Calculations on electron transport in γ-BaAlF5 with HSE06 + spin-orbit coupling yield a Seebeck coefficient at 600 K (doping 1e+18 per cm³) of -494 μV/K, a Seebeck coefficient at 600 K (doping 1e+19 per cm³) of -299 μV/K and a Seebeck coefficient at 600 K (doping 1e+20 per cm³) of -125 μV/K.

Calculations on BaSm2PdO5 in P4/mbm with DFT (r2SCAN) yield a static dielectric constant of 23.0.

Calculations on the gallium 2p3/2 core state in Ga8As7P in #216 with hybrid DFT (HSE06) yield a binding energy from the valence band top of 1113.69 eV.

Experiment gives NdOBr (P4/nmm) a volume of 20.49 Å³/atom (diffraction). With DFT (r2SCAN), we obtain for NdOBr in P4/nmm a volume of 22.0 Å³/atom.

Measurements on CaPtSi3 (I4mm) find a superconducting temperature of 2.3 K (from the heat capacity's onset, on a polycrystal with impurity phases). Calculations on CaPtSi3 in I4mm with PBEsol + spin-orbit coupling yield an electron phonon coupling lambda of 0.44, a three lowest branches share of lambda of 28 %, a superconducting temperature of 0.64 K, a superconducting temperature anisotropic of 0.67 K, a superconducting temperature by McMillan's formula of 0.80 K and a superconducting temperature by Allen and Dynes formula of 0.81 K.

With DFT (r2SCAN), we obtain for SrRhIrO6 in #149 (remark: may be too low, without LO-TO splitting) a highest phonon frequency of 666 cm-1.

With HSE06 + spin-orbit coupling, we obtain for cubic NiP2 a undoped carriers of each sign (300 K) of 3.6e+19 per cm³, a undoped carriers of each sign (600 K) of 9.3e+19 per cm³ and a undoped carriers of each sign (900 K) of 1.8e+20 per cm³.

Calculations on half-Heusler ScPtSb in F-43m with DFT (r2SCAN) (remark: signs depend on the cell's orientation) yield an ions' part of the Pockels coefficient (r41) of -1.04 pm/V.

Calculations on BaSr3Ge2 in #26 with DFT (r2SCAN) yield a rms displacement along one axis at 298 K (Ba) of 0.134 Å, a rms displacement along one axis at 298 K (Sr) of 0.132 Å and a rms displacement along one axis at 298 K (Ge) of 0.122 Å.

With r2SCAN + spin-orbit coupling, we obtain for holes in the valence band of Ag2CdO4 in #141 (remark: The undoped crystal's own electrons and holes change the coefficient by 10 μV/K or more up to 10¹⁸ per cm³ at 600 K and up to 10²⁰ at 900 K, and the second set's often at heavier doping and lower temperature too. Those values, of which some even have their sign reversed, hang on the gap, and on giving electrons and holes the same relaxation time. r2SCAN usually makes a gap too narrow. HSE06 gives these bands a gap of 1.99 eV) a Seebeck coefficient at 900 K (doping 1e+18 per cm³) of -170 μV/K, a Seebeck coefficient at 900 K (doping 1e+19 per cm³) of 145 μV/K, a Seebeck coefficient at 900 K (doping 1e+20 per cm³) of 451 μV/K and a Seebeck coefficient at 900 K (doping 1e+21 per cm³) of 268 μV/K.

With DFT (r2SCAN), we obtain for defect chalcopyrite ZnGa2Se4 a rms displacement at 298 K (Zn, c) of 0.115 Å, a rms displacement at 298 K (Zn, perpendicular to c) of 0.110 Å, a rms displacement at 298 K (Ga, c) of 0.096 Å, a rms displacement at 298 K (Ga, perpendicular to c) of 0.101 Å, a rms displacement at 298 K (Se, c) of 0.098 Å and a rms displacement at 298 K (Se, perpendicular to c) of 0.098 Å.

Calculations on holes in Ga4As3N in P-43m with HSE06 + spin-orbit coupling yield a Seebeck coefficient at 300 K (doping 1e+18 per cm³) of -6 μV/K, a Seebeck coefficient at 300 K (doping 1e+19 per cm³) of 31 μV/K, a Seebeck coefficient at 300 K (doping 1e+20 per cm³) of 102 μV/K and a Seebeck coefficient at 300 K (doping 1e+21 per cm³) of 58 μV/K.

With HSE06 + spin-orbit coupling, we obtain for electron transport in SrYGa3O7 in #35 a highest power factor over relaxation time (300 K) of 2.6 ×10¹⁰ W/(m K² s), a highest power factor over relaxation time (600 K) of 7.1 ×10¹⁰ W/(m K² s) and a highest power factor over relaxation time (900 K) of 13 ×10¹⁰ W/(m K² s).

With DFT (r2SCAN), we obtain for PdIn6Ga2O8 in Fm-3m a static dielectric constant of 14.9.

With DFT (r2SCAN), we obtain for Sr4LaO(BO3)3 in #8 an elastic constant (C44) of 20.3 GPa, an elastic constant (C55) of 36.3 GPa, an elastic constant (C66) of 42.0 GPa, an elastic constant (C15) of 1.7 GPa, an elastic constant (C25) of 1.4 GPa and an elastic constant (C35) of 4.6 GPa.

With r2SCAN+rVV10, we obtain for Rb3ZnBr5 in #62 an isochoric specific heat at 298 K of 0.305 J/(g K).